compound	space group	case	functional	remark	result	measured
monoclinic Sc6SiSe3S2(010) slab	C2/m, no. 12	5.6 Å slab	HSE06	-	calculated Eg 0.0 eV	-
monoclinic Nb2Sn3S6Se4	Cm, no. 8	isolated sheet, number of layers: 1	HSE06+D3(BJ)	-	calculated direct gap Eg,dir 0.680 eV	-
Pd4Co3CuO8	R-3m	-	HSE06	-	largest atomic spin magnetic moment 0.967 μB	-
monoclinic Sn2TeSeO10	C2, no. 5	-	PBEsol	-	heat of formation -1.1 eV per atom	-
rhombohedral Mg6Ga5N	R-3c, no. 167	neutral Ga vacancy (10-fold site), 24-atom simulation cell	GAM	-	density of states N(E) averaged over approximately EF ± 0.4 eV 0.267 states/eV per atom	-
monoclinic Sc2SbAsO6	Pm, no. 6	-	HSE12s	doubtful: it includes the strain energy of another functional's geometry	mixing enthalpy with respect to R3m ScAsO3 and R3m ScSbO3 3.347 meV/atom	-
beta-MoSi2	-	As substituting for Mo, 1 out of 9	HSE06	-	calculated energy gap between occupied and unoccupied states 0.000 eV	-
hexagonal TaCo3(10-10) slab	P63/mmc, no. 194	8.8 Å slab	PBEsol	-	workfunction 4.5 eV	-
orthorhombic W5Sn	Cmmm, no. 65	-	LDA	-	density of states N(E) averaged over approximately EF ± 0.4 eV 0.715 states/eV per atom	-
orthorhombic Cu2SiS3(100) slab	Cmc21, no. 36	10.8 Å slab	PBEsol	-	calculated Eg 1.5 eV	bulk Cu2SiS3 (Cc): band gap = 2.56 eV (powder)
rhombohedral Ga3B2P3Sb2	R3m, no. 160	-	LDA	-	density of states N(E) averaged over approximately EF ± 0.2 eV 0.116 states/eV per atom	-
thortveitite-type Lu2Si2O7	-	-	vdW-DF2	-	calculated largest gap near EF 4.721 eV; calculated energy gap between occupied and unoccupied states 4.721 eV	optical gap = 7.15 eV (10 K, exciton peak in synchrotron VUV luminescence excitation)